Ba₂LaN₂ in R3̄m / r2SCAN+rVV10 / volume: 27.2 Å³/atom
(001)-oriented Au₂InGa₂Sn surface in P4̄m2 / r2SCAN+rVV10 / surface energy: 0.91 J/m2
(001)-oriented LaCoSb₂ surface in P4/nmm / r2SCAN+rVV10 / surface energy: 1.05 J/m2
(100)-oriented BaPtSi₃ surface in I4mm / r2SCAN / surface energy: 0.85 J/m2
Si: the Si(001) surface with 2 Ge, 1 Si and 2 H added, structure 90f02a / PBEsol / energy from the start: -1.79 eV
(110)-oriented B2 ScCu surface in Pm3̄m / r2SCAN / surface energy: 1.41 J/m2
BaCdOS in P63mc / r2SCAN / volume: 23.9 Å³/atom
ThRu6P4 in P-6m2, (20-21) surface / PET-MAD / transition-state energy for splitting N2 by a learned potential, which relaxed the structures: 0.20 eV / adsorption energy of whole N2 by a learned potential, which relaxed the structures: -1.14 eV / energy of N2's fragments side by side by a learned potential, which relaxed the structures: -1.86 eV
(100)-oriented Lu₅Ir₂ surface in C2/c / r2SCAN / work function: 2.78 eV
AcRuGa₂ in Cmcm / r2SCAN / volume: 22.1 Å³/atom
B2 ScZn in Pm3̄m / r2SCAN / formation energy: -0.41 eV/atom; vs expt.: formation enthalpy = -83 kJ/mol (298 K, high-temperature direct synthesis calorimetry)
SrMnF₆ in R3̄m / r2SCAN / density: 4.31 g/cm³ / energy above competing phases: -143 meV/atom / cohesive energy: 4.62 eV/atom; vs expt.: density = 4.43 g/cm³ (BaGeF6 type, powder, X-ray density)
(101)-oriented BaNiGe surface in Pnma, spin polarization neglected / r2SCAN / surface energy: 0.66 J/m2
RaTh₂Au₂Si₄ in P6̄m2 / PBE / density: 9.27 g/cm³ / cohesive energy: 4.92 eV/atom / states at Fermi level: 0.30 per eV per atom
threefold vacancy beside Mg in HfO2 at Δμ(O) = −2 eV / r2SCAN (Freysoldt) (remark: Fermi level 2 eV below the conduction edge) / formation energy: 2.02 eV
CaAlSi in P6₃/mmc / r2SCAN / density: 2.36 g/cm³ / cohesive energy: 3.88 eV/atom / states at Fermi level: 0.339 per eV per atom